{"compound": "ZnCr2Se2S2", "space_group": "F-43m", "method": "r2SCAN", "formation energy per atom [eV/atom]": -0.96}
{"compound": "CoFeSiO4", "space_group": "Cc", "method": "r²SCAN+U", "ρ [g/cm³]": 4.23}
{"compound": "AcCoO3", "space_group": "Pm-3m", "method": "r2SCAN", "largest local moment [μB]": 2.74, "saturation magnetic polarisation Js [T]": 0.39, "magnitude of the spin polarisation of the Fermi-level density of states [%]": 100, "E(lowest non-FM order) − E(FM) [meV per magnetic atom]": 21.3}
{"compound": "Ti9Os3Rh4", "space_group": "No. 221", "method": "r2SCAN", "formation energy per atom [eV/atom]": -0.75}
{"compound": "NaCl-type CuBr", "method": "r²SCAN+D4", "net spin moment [μ_B/atom]": 0.00}
{"compound": "LuUIr2", "space_group": "No. 225", "method": "r2SCAN", "ρ [g/cm³]": 16.98, "energy above the convex hull of competing phases [meV/atom]": 120, "cohesive energy (E_coh) [eV/atom]": 6.74, "N(EF) [per eV per atom]": 0.68}
{"compound": "Cs2NaSbBr6", "space_group": "Fm-3m", "method": "r2SCAN", "formation energy per atom [eV/atom]": -1.50}
{"compound": "HfONH", "space_group": "No. 62", "method": "HSE06", "computed direct band gap [eV]": 3.95}
{"compound": "Zn2Sn2AsP3", "space_group": "No. 156", "method": "HSE06", "computed direct band gap [eV]": 0.36}
{"compound": "CaAuAs", "space_group": "P63/mmc", "method": "r2SCAN", "bulk modulus [GPa]": 69}
{"compound": "LuPt2In", "space_group": "C2/m", "method": "r2SCAN", "bulk modulus [GPa]": 140}
{"compound": "BiSn2Se2I3", "space_group": "No. 36", "method": "r2SCAN", "r2SCAN-calculated ε_inf": 9.00}
{"compound": "Ba2TiTaO6", "space_group": "No. 225", "method": "r2SCAN", "remark": "the magnetic order is undecided", "net spin moment [μ_B/atom]": 0.00}
{"compound": "Eu2Si", "space_group": "No. 62", "method": "r2SCAN", "bulk modulus [GPa]": 33}
{"compound": "BaMgSnS4", "space_group": "No. 9", "method": "PBE", "ρ [g/cm³]": 3.32, "energy above the convex hull of competing phases [meV/atom]": 28, "cohesive energy (E_coh) [eV/atom]": 3.88}
{"compound": "NaNiBO3", "space_group": "No. 198", "method": "HSE06", "HSE06 bulk modulus [GPa]": 65, "G_HSE06 [GPa]": 30, "E (HSE06) [GPa]": 78}
{"compound": "Sb2O3", "space_group": "No. 143", "method": "PBE", "formation energy per atom [eV/atom]": -1.26, "expt.": "Sb2O3 (phase not stated): formation enthalpy = -1.434 eV/atom (291 K)"}
{"compound": "Sc2GeF8", "space_group": "No. 12", "method": "r²SCAN+rVV10", "net spin moment [μ_B/atom]": 0.00}
{"compound": "BaAgBi", "space_group": "No. 194", "method": "r2SCAN", "shear modulus G [GPa]": 24, "Young's modulus of elasticity [GPa]": 60}
{"compound": "gamma-MoNi3", "method": "r2SCAN", "V/N [Å³ per atom]": 11.5, "expt.": "volume = 11.90 Å³/atom (diffraction)"}
{"compound": "Cs12Cr5O16F7", "space_group": "No. 5", "method": "r²SCAN+U", "V/N [Å³ per atom]": 22.1}
{"compound": "K2UTcO6", "space_group": "No. 127", "method": "r2SCAN", "ρ [g/cm³]": 6.28, "energy above the convex hull of competing phases [meV/atom]": 62, "cohesive energy (E_coh) [eV/atom]": 5.51, "N(EF) [per eV per atom]": 0.37}
{"compound": "Mg2TaO3(BO3)", "space_group": "No. 63", "method": "r2SCAN", "V/N [Å³ per atom]": 10.4}
{"compound": "MgGa2S4", "space_group": "No. 164", "method": "HSE06", "computed VBM–CBM gap [eV]": 2.30}